CsBr [I4/mmm], Se substituting for Br, under -1.5% of biaxial strain in the (001) plane, 1 in 16 by PBE => net spin magnetisation per cell 1 μ_B
ordered AlP₀.₂As₀.₈(11-20) surface [R3m, rhombohedral], d_slab = 4.0 Å by PBE => mean nearest-neighbour distance 2.385 Å, film thickness (nucleus to nucleus) 2.538 Å, shortest interatomic contact 2.304 Å
TiAlO₃ [R3c, rhombohedral] by SevenNet-0 (machine-learned potential) => volume 10 Å³ per atom
WGeSi(110) surface [I4mm, tetragonal], d_slab = 11.5 Å by PBE => vacuum work function 4.3 eV
NbMoSSe3 [P3m1], neutral Nb vacancy, 24-atom cell, from the pure elements by PET-MAD-S 1.6 (machine-learned potential) (remark: doubtful: it includes the strain energy of another functional's geometry) => energy of formation 5.0 eV
LiSc [P4/mmm] by r2SCAN+rVV10 (remark: doubtful: it includes the strain energy of another functional's geometry) => formation energy per atom 0.3 eV/atom
Ge2N2O [Cmc21] by PBE => cell length a 9.432 Å, unit-cell parameter b 5.838 Å, unit-cell parameter c 5.179 Å, mass per unit volume 4.408 g cm⁻³, mean nearest-neighbour distance 1.805 Å, average distance d_avg from Ge to the 4 nearest atoms 1.831 Å [observed: a = 9.312, b = 5.755, c = 5.105 Å (time-of-flight neutron diffraction, on the paper's own axes)]
Al₂O₃ [R3m, rhombohedral] by LDA => computed band-gap energy 4.2 eV [observed: Al2O3 (phase not stated): band gap 8.8 eV (approximate)]
MgMnMo₂N₄ [P-3m1, trigonal] by PBEsol => cell length a 2.856 Å, unit-cell parameter c 10.60 Å, mass per unit volume 7.257 g cm⁻³, mean nearest-neighbour distance 2.093 Å, shortest interatomic contact 2.053 Å
ScTaO4 [Pc] by r2SCAN (remark: doubtful: it includes the strain energy of another functional's geometry) => formation energy per atom -3.5 eV/atom
W₆Mo [C2/m, monoclinic] by PBEsol => density of states within about 0.2 eV of the Fermi energy 0.484 states/eV per atom, Voigt–Reuss–Hill shear modulus 152.5 GPa, Hill-averaged Young's modulus 394.4 GPa, Poisson's ratio (Hill) 0.293, polycrystalline longitudinal sound velocity 5.351 km s⁻¹, aggregate shear-wave velocity V_S 2.896 km s⁻¹
YSc4Ga2N7 [Cm] by PBEsol => harmonic mean of the directional hole effective masses 0.660 mₑ